With PET-OMAD-S (machine-learned potential), we obtain for β-mercury(II) sulfide [F-43m, cubic] an average volume per atom of 25.3 A^3/atom. Experiment gives HgS (F-43m) a volume of 25.05 Å³/atom (diffraction).
Calculations on SrIrGe2 [R-3m, rhombohedral] with MACE-MPA-0 (machine-learned potential) yield a formation enthalpy of -0.55 eV/atom.
Calculations on WRuPtNi [I-4m2, tetragonal] with r2SCAN meta-GGA yield a basal-plane resistivity scaling figure of merit (ρ_0λ) of 12.43 10⁻¹⁶ Ω m² and a ρλ along the c-axis of 8.013 10⁻¹⁶ Ω m².
With MACE-MPA-0 (machine-learned potential), we obtain for SrMgPd2 [R-3m, rhombohedral] a G_VRH of 23.47 GPa, an E_VRH of 60.13 GPa, an elastic stiffness coefficient c11 of 91.29 GPa, an elastic stiffness coefficient c12 of 36.40 GPa, an elastic stiffness coefficient c13 of 25.40 GPa and an elastic stiffness coefficient c33 of 64.36 GPa.
Calculations on Ca2AuO2Br [R-3m, rhombohedral] with BLYP (remark: doubtful) yield a hole effective mass (harmonic mean over directions) of 7.620 m_0.
Calculations on Ba4LiZn3Ge4 [I-42m] with DFT (PBEsol) yield an electronic density of states near the Fermi level (within about 0.4 eV) of 0.363 states/eV per atom, a G_VRH of 21.48 GPa, an E_VRH of 52.75 GPa, an elastic stiffness coefficient c11 of 79.56 GPa, an elastic stiffness coefficient c12 of 5.10 GPa and an elastic stiffness coefficient c13 of 21.19 GPa.
With PBEsol on HSE06 bands + SOC, we obtain for SnSiO4 [Cmmm] (-3% biaxial strain in the (001) plane) a directionally averaged electron mobility at 300 K of 268.3 cm2/V·s, an electron mobility (strain-plane average, 300 K) of 244.7 cm2/V·s and an electron drift mobility at 300 K, perpendicular to the strain plane of 315.6 cm2/V·s.
Calculations on Ga3AlAsP3 [Pm, monoclinic] with r2SCAN meta-GGA yield a lowest Γ-point phonon frequency excluding acoustic modes (imaginary reported as negative) of 73.24 cm⁻¹.
Calculations on Ru2PtGa4 [I4/mmm, tetragonal] with HSE06 hybrid DFT yield a bulk modulus K of 183 GPa.
Calculations on YLu3Ni4Sb4 [P-43m, cubic] with r2SCAN meta-GGA yield an average lattice thermal conductivity at 300 K of 6.784 W/(m K) and an isotopically pure lattice thermal conductivity κ_pure at 300 K, averaged over x, y and z of 6.870 W/(m K).
Calculations on GeSi4 [I-4m2, tetragonal] (at 1.5 GPa) with PET-OMAD-S (machine-learned potential) (remark: without LO-TO splitting) yield a highest optical phonon frequency at Γ of 499 cm⁻¹.
Calculations on La2AgSi3 [P-6m2, hexagonal] with DFT (PBEsol) (remark: doubtful) yield an e-ph coupling constant of 0.753.
With HSE06 hybrid DFT, we obtain for In5PN2Sb2 [C2/m, monoclinic] an electronic density of states near the Fermi level (within about 0.2 eV) of 0.234 states/eV per atom.
With HSE06 hybrid DFT, we obtain for MgScNi [I4mm, tetragonal] an average volume per atom of 18.0 A^3/atom.
Calculations on LaHTeSe [Pm] with MACE-MPA-0 (machine-learned potential) yield an average volume per atom of 28.0 A^3/atom.
With HSE06 hybrid DFT, we obtain for Ga4Al2P5Sb [P3m1] a transverse elastic wave velocity in the polycrystal of 3.550 km/s and a Debye temperature (elastic) of 420.0 K.
With HSE06 hybrid DFT, we obtain for AlIn3Ga2As2P4 [C2] an average volume per atom of 23.8 A^3/atom.
With MACE-MPA-0 (machine-learned potential), we obtain for MgCd3Hg2Te6 [P3m1, trigonal] (+3.6% uniaxial strain along [1-100], other dimensions held) an E_strain of 7.716 meV atom⁻¹ and a uniaxial tensile stress (negative in compression) of 1.882 GPa.
With DFT (PBEsol), we obtain for Rb2NaAgTiSe4 [C222, orthorhombic] an average volume per atom of 30.4 A^3/atom.
Calculations on Ba2MnZn2As2O2 [I4/mmm, tetragonal] with TM yield an electronic density of states near the Fermi level (within about 0.2 eV) of 0.168 states/eV per atom, a spin polarisation near the Fermi level of -45.24 % and a max. atomic spin moment m_s of 4.267 μ_B.
Calculations on Cs3ClBr2 [P-3m1] with PBEsol+SOC (remark: doubtful) yield a hole effective mass (harmonic mean over directions) of 1.815 m_0.
With MACE-MPA-0 (machine-learned potential), we obtain for WCu4 [I4/m, tetragonal] (remark: doubtful: it relaxed to a cell whose proportions differ from the given one's by over 8%) a lowest Γ-point phonon frequency excluding acoustic modes (imaginary reported as negative) of 124.5 cm⁻¹.
Calculations on Sc4C2SbP [P-6m2, hexagonal] with HISS yield an average volume per atom of 16.8 A^3/atom.
Calculations on ZrTi2O6 [Cm, monoclinic] with HSE06 hybrid DFT yield a calculated E_gap of 4.74 eV.
Calculations on LaRu2GeAs [I4mm, tetragonal] with vdW-DF3-opt1 yield a formation enthalpy of -0.73 eV/atom.
With HSE06 hybrid DFT, we obtain for Cs2HgPo2 [C2/m, monoclinic] (+1% uniaxial strain along [001]) a calculated E_gap of 1.45 eV.
Calculations on MgHgSiGeAs4 [I-4, tetragonal] with optPBE-vdW yield a maximum phonon frequency at Γ (simulation cell) of 355.4 cm⁻¹ and a mixing enthalpy with respect to I-4 MgHgSi2As4 and I-4 MgHgGe2As4 of -0.671 meV atom⁻¹.
With r2SCAN meta-GGA, we obtain for K2RuO2Cl4 [I4/mmm] an average volume per atom of 23.6 A^3/atom.
With DFT (PBEsol), we obtain for LiAgB2Se4 [I-4, tetragonal] (on the lattice of LiAgB2S4) a calculated E_gap of 1.50 eV.
With HSE06+D3(BJ), we obtain for NbBSe [R-3m] a calculated E_gap of 0.00 eV.
With MACE-MPA-0 (machine-learned potential), we obtain for InBiTa2O8 [P-1, triclinic] (-1.6% biaxial strain in the (001) plane) a lowest Γ-point phonon frequency excluding acoustic modes (imaginary reported as negative) of 51.75 cm⁻¹.
Calculations on TiIrZn2 [F-43m, cubic] with r2SCAN meta-GGA yield a theoretical density of 10.79 g/cm3, an average nearest-neighbour interatomic distance of 2.646 angstrom, a lattice parameter a of 6.111 angstrom and an average Ir-site bond length (8 nearest neighbors) of 2.646 angstrom.